Computed values

Task: estimate the DFT-PBEsol result for Na2PH [I4mm, no. 107] (remark: doubtful; without LO-TO splitting).
Answer: highest-frequency Γ mode without LO–TO splitting 2164 cm⁻¹

Q: What does DFT-r2SCAN give for CoIr3Sb4S4 [R3] (remark: without LO-TO splitting)?
A: The highest-frequency Γ mode without LO–TO splitting is 369 cm⁻¹.

Task: estimate the DFT-PBEsol result for ScNi4Cu [F-43m, no. 216] (remark: without LO-TO splitting).
Answer: highest-frequency Γ mode without LO–TO splitting 405 cm⁻¹

Q: What does DFT-r2SCAN give for Sc4O [Pm-3m, no. 221] (remark: without LO-TO splitting)?
A: The highest-frequency Γ mode without LO–TO splitting is 322 cm⁻¹.

Task: estimate the DFT-r2SCAN result for RbBiCl3F [Cm, no. 8] (remark: without LO-TO splitting).
Answer: highest-frequency Γ mode without LO–TO splitting 272 cm⁻¹

Q: What does DFT-r2SCAN give for ordered In0.6Al0.4As [R3m, no. 160] (at 2 GPa) (remark: without LO-TO splitting)?
A: The highest-frequency Γ mode without LO–TO splitting is 379 cm⁻¹.

Q: What does DFT (LDA) give for antiperovskite Sc3InN (remark: without LO-TO splitting)?
A: The highest-frequency Γ mode without LO–TO splitting is 512 cm⁻¹.

Q: What does DFT-PBEsol give for CuAlSnS4 [I-4, no. 82] (remark: without LO-TO splitting)?
A: The highest-frequency Γ mode without LO–TO splitting is 428 cm⁻¹.

Q: What does DFT-HSE06 give for Ba2AgCu [R3m, no. 160] (-2% biaxial strain in the (11-20) plane) (remark: without LO-TO splitting)?
A: The highest-frequency Γ mode without LO–TO splitting is 132 cm⁻¹.

In experiments on PdSe2 (orthorhombic puckered pentagonal layered, Pbca), the highest zone-centre phonon is 271.5 cm⁻¹ (300 K, Raman).
Q: What does MACE-MPA-0 (machine-learned potential) give for 1T-palladium diselenide [P-3m1, no. 164] (remark: without LO-TO splitting)?
A: The highest-frequency Γ mode without LO–TO splitting is 192 cm⁻¹.

Q: What does r2SCAN+D3(BJ) give for RuNO2F6 [Cmmm, no. 65] (at 4.5 GPa) (remark: without LO-TO splitting)?
A: The highest-frequency Γ mode without LO–TO splitting is 2461 cm⁻¹.

Q: What does DFT-PBEsol give for PtSiS [Pca2_1, no. 29] (at 10 GPa) (remark: without LO-TO splitting)?
A: The highest-frequency Γ mode without LO–TO splitting is 474 cm⁻¹.

Task: estimate the DFT-r2SCAN result for NbVPd2 [P4/mmm] (on the lattice of TaNbPd2) (remark: without LO-TO splitting).
Answer: highest-frequency Γ mode without LO–TO splitting 199 cm⁻¹

Task: estimate the MACE-MPA-0 (machine-learned potential) result for MoSi3C4 [Cm, no. 8] (remark: without LO-TO splitting).
Answer: highest-frequency Γ mode without LO–TO splitting 710 cm⁻¹

Experiment gives unstrained InSb (F-43m) a highest zone-centre phonon of 179.5 cm⁻¹ (300 K, THz-TDS and far-FTIR reflectivity).
Q: What does DFT-PBEsol give for wurtzite indium antimonide [P6_3mc, no. 186] (+4.5% shear strain between [0001] and [1-100]) (remark: without LO-TO splitting)?
A: The highest-frequency Γ mode without LO–TO splitting is 175 cm⁻¹.

Q: What does DFT-PBEsol give for InGa4BAs6 [P3m1, no. 156] (remark: without LO-TO splitting)?
A: The highest-frequency Γ mode without LO–TO splitting is 623 cm⁻¹.

Task: estimate the DFT-PBEsol result for K2NaInF6 [I4/m, no. 87] (on the lattice of Rb2NaInF6) (remark: without LO-TO splitting).
Answer: highest-frequency Γ mode without LO–TO splitting 478 cm⁻¹

Q: What does MACE-MPA-0 (machine-learned potential) give for Pt2CuAl [P4/mmm] (remark: without LO-TO splitting)?
A: The highest-frequency Γ mode without LO–TO splitting is 249 cm⁻¹.

Task: estimate the DFT-PBEsol result for BaHgAsH [P4/nmm, no. 129] (-1% biaxial strain in the (001) plane) (remark: without LO-TO splitting).
Answer: highest-frequency Γ mode without LO–TO splitting 776 cm⁻¹

Q: What does PET-OMat-S (machine-learned potential) give for InGa5Sb6 [P3m1] (remark: without LO-TO splitting)?
A: The highest-frequency Γ mode without LO–TO splitting is 207 cm⁻¹.

Q: What does CAM-B3LYP give for MgZrIrAl [F-43m, no. 216] (on the lattice of MgZrIrIn) (remark: without LO-TO splitting)?
A: The highest-frequency Γ mode without LO–TO splitting is 299 cm⁻¹.

Q: What does PET-OMat-S (machine-learned potential) give for Sn6STe5 [P-3m1, no. 164] (remark: without LO-TO splitting)?
A: The highest-frequency Γ mode without LO–TO splitting is 182 cm⁻¹.

Q: What does DFT-PBEsol give for Ni2CuIn [Fm-3m, no. 225] (remark: without LO-TO splitting)?
A: The highest-frequency Γ mode without LO–TO splitting is 236 cm⁻¹.

Task: estimate the DFT-r2SCAN result for HfSc3Ta4Ga4 [I4mm] (-4.5% uniaxial strain along [100]) (remark: without LO-TO splitting).
Answer: highest-frequency Γ mode without LO–TO splitting 281 cm⁻¹

Task: estimate the DFT-HSE06 result for B4N2AsP [Pm, no. 6] (at 1.5 GPa) (remark: without LO-TO splitting).
Answer: highest-frequency Γ mode without LO–TO splitting 1052 cm⁻¹

Task: estimate the DFT-PBEsol result for Sc3NiAl3Si2 [P-62m, no. 189] (remark: without LO-TO splitting).
Answer: highest-frequency Γ mode without LO–TO splitting 383 cm⁻¹

Q: What does optB88-vdW give for ordered Cs0.5Rb0.5H [R3m, no. 160] (remark: without LO-TO splitting)?
A: The highest-frequency Γ mode without LO–TO splitting is 761 cm⁻¹.

Q: What does DFT-r2SCAN give for NaCuHgSnSe4 [I-4, no. 82] (+2.4% biaxial strain in the (110) plane, other dimensions held) (remark: without LO-TO splitting)?
A: The highest-frequency Γ mode without LO–TO splitting is 205 cm⁻¹.

Q: What does DFT-r2SCAN give for ZnCrF6 [R-3, no. 148] (-1.2% uniaxial strain along [0001]) (remark: without LO-TO splitting)?
A: The highest-frequency Γ mode without LO–TO splitting is 647 cm⁻¹.

Q: What does AM05 give for Cs2MgH4 [I4/mmm, no. 139] (+1.6% uniaxial strain along [100]) (remark: without LO-TO splitting)?
A: The highest-frequency Γ mode without LO–TO splitting is 991 cm⁻¹.

Task: estimate the vdW-DF3-opt1 result for TiRh7 [Fm-3m, no. 225] (remark: without LO-TO splitting).
Answer: highest-frequency Γ mode without LO–TO splitting 265 cm⁻¹

Task: estimate the PET-OMat-S (machine-learned potential) result for Al7N3Sb4 [R3, no. 146] (remark: without LO-TO splitting).
Answer: highest-frequency Γ mode without LO–TO splitting 550 cm⁻¹